trigonal Mg3 P2 (space group P-3m1); PET-OMat-S (machine-learned potential); cell volume per atom: 19.6 Å^3/atom [expt.: Mg3 P2 (Pn-3m): volume 20.75 Å³/atom (diffraction)]